| Crystal | Symmetry | expt. | Theory | Remark | Result |
|---|---|---|---|---|---|
| Lu3Al5O12 garnet | - | C11 342 GPa, C12 112 GPa, C44 115 GPa | r2SCAN | - | elastic constant (C11) 343 GPa; elastic constant (C12) 120 GPa; elastic constant (C44) 119 GPa |
| monoclinic AsO2 (arsenic dioxide) | P21/m | As2O4 (phase not stated): formation enthalpy -189.7 kcal/mol (298 K) | r2SCAN+rVV10 | - | energy of formation -1.25 eV/atom |
| IrCu4Zn5 | P4/mmm | - | r2SCAN | metallic, and in good metals electrons carry most of the heat | bulk over shear modulus 2.81; longitudinal sound speed 4.65 km/s; transverse sound speed 2.28 km/s; mean sound speed 2.57 km/s; Debye temperature 328 K; minimum lattice thermal conductivity 0.94 W/(m K) |
| tetragonal Pt4IrSc5 | P4/mmm | - | r2SCAN | - | interband ε2 (3 eV) 3.6; interband ε2 (5 eV) 20 |
| tetragonal Ta2CN | P4/mmm | - | r2SCAN | - | plasma frequency 9.39 eV; rms Fermi velocity 10.1 ×10⁵ m/s; resistivity times mean free path 5.73 ×10⁻¹⁶ Ω m²; lowest plasma frequency 9.22 eV; highest plasma frequency 9.47 eV; resistivity times mean free path along best axis 5.73 ×10⁻¹⁶ Ω m² |
| trigonal ULi2F6 | P-31m | - | r2SCAN+U | - | mean electron mass 46.00 m_e |
| trigonal Ir2Sc3 | P-3m1 | - | r2SCAN | - | colour CIELAB (L*) 78; colour CIELAB (a*) -5; colour CIELAB (b*) 2; colour CIELAB (C*) 5 |
| triclinic V3GaZn2O11 | P-1 | - | r2SCAN | - | volume 12.0 Å³/atom |
| orthorhombic Pt14RhMn | Amm2 | - | r2SCAN | - | sizes of spin moments (with spin-orbit coupling, Mn) 4.09 μB; sizes of spin moments (with spin-orbit coupling, Rh) 0.50 μB |
| rhombohedral Zn9Zr2Ca | R-3m | - | r2SCAN | - | magnetisation 0.11 T; spin polarisation at Fermi level -5 % |
| wurtzite magnesium telluride | - | - | r2SCAN + spin-orbit coupling | - | valence spin splitting 1 meV; conduction spin splitting 0.00 meV |
| orthorhombic CuMgY2 | Cmcm | - | r2SCAN | - | plasma frequency 3.08 eV; rms Fermi velocity 3.37 ×10⁵ m/s; resistivity times mean free path 18.9 ×10⁻¹⁶ Ω m²; lowest plasma frequency 2.42 eV; highest plasma frequency 3.75 eV; resistivity times mean free path along best axis 13.3 ×10⁻¹⁶ Ω m² |
| Rb3Sb2Br9 | P21/c | - | r2SCAN+rVV10 | - | mean electron mass 0.85 m_e |
| monoclinic Tb2LaRb3Se6 | C2/m | - | r2SCAN+rVV10 | 4f levels left out | energy above hull 5 meV/atom; density 5.23 g/cm³ |
| Cs2NaGdCl6 | Fm-3m | - | r2SCAN+rVV10 | - | highest NQR line (Cl) 2.69 MHz |
| monoclinic GdO2H2I | P21/m | - | r2SCAN+rVV10 shifted to the HSE06 gap | - | refractive index at long wavelengths 2.03; electronic permittivity 4.13; refractive index at 589 nm 2.08; birefringence at long wavelengths 0.092; birefringence at 589 nm 0.098; Abbe number 29 |